DFT results

Calculations on Mn5Co in P-62m with r²SCAN yield a theoretical band gap of 0.00 eV.

With HSE, we obtain for Mg3Zn4S7 in R3m a theoretical band gap of 3.45 eV.

With HISS, we obtain for HfZrS2Te2 in Cm (+2% biaxial strain in the (100) plane) a theoretical band gap of 0.86 eV.

With AM05, we obtain for In2BNP2 in Cm (-2.25% uniaxial deformation along [001]) a theoretical band gap of 0.00 eV.

Calculations on γ′-gallium(II) selenide (at a pressure of 2 GPa) with r²SCAN0 yield a theoretical band gap of 2.51 eV. Measurements on GaSe (P-6m2) at ambient pressure find a band gap of 2.0 eV (300 K).

Calculations on ZrNbAl2Ga2 in Imm2 with GGA-PBEsol yield a theoretical band gap of 0.00 eV.

Calculations on Ca2IrGaN in P4/mmm with HSE yield a theoretical band gap of 0.00 eV.

Calculations on CaSc3 in P-6m2 with HSE yield a theoretical band gap of 0.00 eV.

With LMBJ, we obtain for Hf2SnTiO8 in Cmm2 a theoretical band gap of 3.73 eV.

Calculations on Hf3S2SeTe3 in R3 ((0001)-plane biaxial strain: -3%) with LDA yield a theoretical band gap of 0.00 eV.

Calculations on ordered GaP0.5As0.25Sb0.25 in P3m1 with HSE yield a theoretical band gap of 0.28 eV.

With HSE, we obtain for WAsO4 in Amm2 a theoretical band gap of 0.00 eV.

Calculations on InSnF5 in Immm (-1.5% biaxial strain in the (001) plane) with r²SCAN+SOC yield a theoretical band gap of 2.34 eV.

With r²SCAN+SOC, we obtain for ordered BiScS0.5Te2.5 in R3m a theoretical band gap of 0.00 eV.

With HISS+SOC, we obtain for Cu2VTeS3 in Cm ((001)-plane biaxial strain: +1.5%) a theoretical band gap of 0.00 eV.

With HISS, we obtain for ordered In0.5Al0.5P0.25As0.75 in R3m (in the In2Al2PSb3 lattice) a theoretical band gap of 0.53 eV.